Computed values

In the lab, unstrained SiSe2 (Ibam) shows a volume of 28.25 Å³/atom (diffraction). According to CHGNet 0.3.0+D3(BJ) (machine-learned potential), orthorhombic SiSe2 [Ibam] (+0.75% biaxial strain in the (001) plane) has a mean atomic volume of 26.3 Å³ per atom. According to PET-OMat-S (machine-learned potential), hexagonal Co1 Ir1 [#194] (remark: not the ground state) has a mean atomic volume of 12.9 Å³ per atom. According to DFT-PBE, rhombohedral Al9 Fe8 V13 [#160] has a mean atomic volume of 13.0 Å³ per atom. According to DFT (LDA), rhombohedral Al1 As2 B1 [#160] (-1.5% uniaxial strain along [0001]) has a mean atomic volume of 17.7 Å³ per atom. At the DFT-PBEsol level, monoclinic Ge1 O1 P2 Si1 [#4] shows a mean atomic volume of 18.5 Å³ per atom. At the MACE-MPA-0 (machine-learned potential) level, AlBiFe2O6 [R3] (-0.75% uniaxial strain along [0001]) shows a mean atomic volume of 11.5 Å³ per atom. At the DFT-PBE level, WTeO6 [R-3] (+2% biaxial strain in the (0001) plane) shows a mean atomic volume of 13.2 Å³ per atom. In the lab, PbTe (Fm-3m) shows a volume of 33.90 Å³/atom (diffraction). According to DFT (LDA), rock-salt lead monotelluride has a mean atomic volume of 32.6 Å³ per atom. At the DFT (r2SCAN) level, orthorhombic Ag1 Li1 Nb1 Zr1 [#25] shows a mean atomic volume of 18.1 Å³ per atom. In the lab, unstrained WN (P-6m2) shows a volume of 10.23 Å³/atom (diffraction). At the DFT-PBE level, delta-tungsten mononitride (-1.5% uniaxial strain along [11-20]) shows a mean atomic volume of 10.3 Å³ per atom. Measurements on NbN (P-6m2) find a volume of 10.44 Å³/atom (diffraction). According to DFT (r2SCAN), WC-type niobium(III) nitride [#187] has a mean atomic volume of 10.9 Å³ per atom. According to DFT (LDA), tetragonal Mo1 O6 Pb2 Ti1 [#87] has a mean atomic volume of 12.0 Å³ per atom. According to DFT (LDA), BiSbSe2Te [R3m] has a mean atomic volume of 28.2 Å³ per atom. According to PBE+U, monoclinic Ni1 O3 Rb3 [#14] has a mean atomic volume of 20.5 Å³ per atom. At the PET-OMat-S (machine-learned potential) level, tetragonal S5 Ta1 V1 [#107] shows a mean atomic volume of 32.1 Å³ per atom. According to DFT-PBE, trigonal C2 Si1 Zr1 [#156] has a mean atomic volume of 13.4 Å³ per atom. According to SevenNet-0 (machine-learned potential), tetragonal Au1 Bi3 [#123] (at 4 GPa) has a mean atomic volume of 30.1 Å³ per atom. According to AM05, rhombohedral Li1 Na2 O6 Os2 [#148] has a mean atomic volume of 10.9 Å³ per atom. As measured, NiCr2O4 (I41/amd) has a volume of 10.07 Å³/atom (diffraction). According to DFT-PBE, NiCr2O4 [Imma] has a mean atomic volume of 10.3 Å³ per atom. At the DFT (LDA) level, trigonal Mo2 Se1 Te3 [#156] (+1% uniaxial strain along [11-20]) shows a mean atomic volume of 23.5 Å³ per atom. According to MACE-MPA-0 (machine-learned potential), orthorhombic As1 Nb1 P1 Ta1 [#44] (at 10 GPa) has a mean atomic volume of 15.8 Å³ per atom. At the DFT-PBE level, orthorhombic Li1 Rh3 [#44] (-0.8% biaxial strain in the (100) plane) shows a mean atomic volume of 13.4 Å³ per atom. According to PBE+U, perovskite strontium ferrate(IV) has a mean atomic volume of 12.0 Å³ per atom. When Cu3NbS4 (P-43m) is measured, the volume is 20.80 Å³/atom (294 K, diffraction). At the DFT (r2SCAN) level, sulvanite-type Cu3NbS4 [P-43m] shows a mean atomic volume of 20.6 Å³ per atom.